Calculated properties

## Ti2Ni2In (space group P42/mnm), (100) surface, no spin
r²SCAN results
surface energy γ: 2.1 J/m^2

## β-ZnMoO4, Ge substituting for Zn (GeZn)
the study of a defect in HSE06 (with r2SCAN's lattice and size correction) results
depth of the defect donor level from the conduction band edge (HSE06 hybrid functional): 0.39 eV
depth of the deepest CTL from the closest band edge (HSE06 hybrid functional): 0.70 eV

## La2HfO5 (space group Pnma, No. 62)
HSE results
formation energy: -3.6 eV per atom

## BaAg2Sn2 (space group I4/mmm)
r²SCAN results
volume: 27 Å3/atom
measured: volume = 26.26 Å³/atom (diffraction)

## SmPt3Se4 (space group Pm-3n, No. 223)
r²SCAN results
remark: 4f moments left out
magnetization M: 0.0 μ_B/atom

## Mn2FeAl3 (space group P4/mmm, No. 123), (103) surface plane
r²SCAN results
oxygen adsorption energy calculated with the r²SCAN functional: -1.275 eV

## Ba2Y2O5 (space group C2/m)
an optimally tuned hybrid (PBE-based, with a spin-orbit correction) results
calculated E_g^dir − E_g (optimally tuned hybrid): 0.18 eV

## NaSrBi2 (space group P4/mmm)
r2SCAN+rVV10 results
formation energy: -0.7 eV per atom

## U3Fe4Ge4 (space group Immm, No. 71), (114) surface plane
r²SCAN results
vacuum work function: 3.7 eV

## Hf2NbGe2 (space group P4/mbm, No. 127), (211) surface plane
r²SCAN results
fluorine adsorption energy calculated with the r²SCAN functional: -2.736 eV

## HfCu2 (space group I4/mmm, No. 139)
r²SCAN results
density: 11.39 g/cc
ΔE vs. competing phases: 60 meV/atom
cohesive energy E_c: 4.84 eV per atom
DOS at E_F: 0.43 per eV per atom

## Hf2Se (space group P63/mmc, No. 194)
r²SCAN results
elongation ratio of the Wulff shape: 1
degree of flatness of the equilibrium particle shape: 1.173
percentage area of the main crystallographic form in the equilibrium habit: 30 %
Wulff-shape surface energy Σγ_hkl A_hkl/ΣA_hkl: 1.55 J/m^2
ΔE_f (5 nm particle): -0.675 eV per atom
Wulff shape sphericity Ψ: 0.94

## K2SnSe3 (space group P-1, No. 2), (010) surface plane
r2SCAN+rVV10 results
surface energy γ: 0.3 J/m^2

## AgHg2AlS4 (space group I-42m, No. 121)
r2SCAN+rVV10 results
shear modulus μ: 15 GPa
modulus of elasticity: 42 GPa

## CaNi4O8 (space group R-3m, No. 166), (0001) surface plane
the study of adsorption in BEEF-vdW (on RPBE's structures) results
BEEF-vdW ensemble uncertainty in the H adsorption energy: 0.22 eV

## Ni3Sn-type GdAl3, (30-31) surface plane
r²SCAN results
surface energy γ: 1.3 J/m^2

## La5Te3 (space group Pnma)
r²SCAN results
remark: the magnetic order is undecided
magnetization M: 0.1 μ_B/atom

## KAuI3 (space group P21/c, No. 14)
r2SCAN+rVV10 results
formation energy: -0.7 eV per atom

## As2Te2S (space group R-3m, No. 166)
r²SCAN results
ε_∞ (r2SCAN): 28.92

## K2HfO3 (space group P63/mcm)
r2SCAN+rVV10 results
bulk modulus K: 90 GPa

## LiH2SeI (space group P21, No. 4)
optB86b-vdW results
volume: 23 Å3/atom

## Ag2InBSe4 (space group I-4), interstitial Mg
r2SCAN, against HSE06's band edges results
donor CTL below the CB minimum: 0.60 eV
trap depth of the deepest defect level, relative to the nearest band edge: 0.60 eV

## stannite CuZn2InS4 (space group I-42m, No. 121), Mn substituting for In (MnIn)
the study of a defect (r2SCAN, against HSE06's band edges) results
E_form (mid-gap Fermi level, growth conditions favoring the defect): 0.08 eV

## BaCe2O4 (space group Pnma, No. 62), (001) surface plane
r²SCAN results
surface energy γ: 0.7 J/m^2

## Zr5GaSn3 (space group P63/mcm, No. 193)
GGA-PBEsol results
density: 7.82 g/cc
ΔE vs. competing phases: -66 meV/atom
DOS at E_F: 0.66 per eV per atom

## rhombohedral C60 polymer (C) (space group R-3m, No. 166), substitutional Nb (NbC)
r2SCAN+rVV10, against HSE06's band edges results
donor CTL below the CB minimum: 0.79 eV
trap depth of the deepest defect level, relative to the nearest band edge: 0.52 eV

## MnSnI4 (space group P2/c, No. 13)
r2SCAN+U+rVV10 results
magnetization M: 0.0 μ_B/atom

## Co10Ge3O16 (space group R-3m, No. 166)
r²SCAN results
formation energy: -1.4 eV per atom

## Sc2O3 (space group R-3c, No. 167), vanadium substituting for Sc
the study of a defect (r2SCAN, against HSE06's band edges) results
E_form (mid-gap Fermi level, growth conditions favoring the defect): 0.42 eV

## Cu2ZnSiTe2Se2 (space group Fmm2, No. 42)
r²SCAN results
ε_∞ (r2SCAN): 9.91

## h-W2N3
r²SCAN results
magnetization M: 0.0 μ_B/atom

## Zr8Nb7InC16 (space group P-1, No. 2)
r²SCAN results
volume: 12 Å3/atom